Computed values

When CV2 (Pbcn) is measured, the volume is 10.99 Å³/atom (diffraction). According to HSE06, CV$_2$ (#164) has a volume of 10.5 Å³ per atom. According to PET-OMAD-S (machine-learned potential), Sc2Ni2Zn (Immm) has a volume of 15.3 Å³ per atom. At the PET-OMat-S (machine-learned potential) level, LiNbO3-type ZnSnO3 (R3c) shows a volume of 11.8 Å³ per atom. At the SevenNet-l3i5 (machine-learned potential) level, Al$_2$Mg$_3$S$_5$Se (#146) shows a volume of 24.1 Å³ per atom. According to HSE06+D3, BTe (#42) has a volume of 20.8 Å³ per atom. According to r2SCAN, P$_5$Sb$_3$Sc$_{10}$Te$_2$ (#38) has a volume of 22.3 Å³ per atom. At the HSE06+D3 level, CdI$_3$Li (#12) (+0.8% uniaxial strain along [100]) shows a volume of 38.2 Å³ per atom. According to LDA, Te$_4$W$_3$ (#176) has a volume of 22.8 Å³ per atom. At the r2SCAN-L level, CaCrO$_2$ (#123) (remark: not the ground state) shows a volume of 12.0 Å³ per atom. At the HSE06 level, Mg4SeSTe2 (Ama2) shows a volume of 28.7 Å³ per atom. According to PBEsol, Hf4Cu3 (I4/mmm) has a volume of 17.0 Å³ per atom. According to r2SCAN, chalcopyrite copper gallium telluride (+0.5% uniaxial strain along [110]) has a volume of 27.4 Å³ per atom. According to rev-vdW-DF2, BrOTl (#59) has a volume of 23.5 Å³ per atom. In the lab, CaSnO3 (Pm-3m) shows a volume of 10.97 Å³/atom (diffraction). According to HSE06, cubic perovskite CaSnO3 (Pm-3m) has a volume of 12.9 Å³ per atom. According to r2SCAN, As$_3$PRh$_4$Ta$_4$ (#6) has a volume of 15.0 Å³ per atom. At the r2SCAN level, Ru2CoAgAl6 (Amm2) shows a volume of 13.7 Å³ per atom. At the GAM level, Cs2GeClBr3 (Immm) shows a volume of 40.2 Å³ per atom. According to rev-vdW-DF2, LaHBrI (P-3m1) has a volume of 27.4 Å³ per atom. According to HSE06, Al$_4$NiPt$_4$Ru (#38) has a volume of 14.5 Å³ per atom. At the PBEsol level, Mo$_7$Ta (#123) shows a volume of 15.6 Å³ per atom. According to HSE06, La$_2$NiP (#62) has a volume of 23.5 Å³ per atom. At the r2SCAN+D3(BJ) level, Br$_4$Cl$_2$LuY (#5) shows a volume of 32.8 Å³ per atom. According to HSE12s, Ge$_3$Mg$_2$ (#12) has a volume of 19.4 Å³ per atom. At the PET-OMat-S (machine-learned potential) level, Pt$_3$V$_2$Zn (#123) shows a volume of 14.4 Å³ per atom.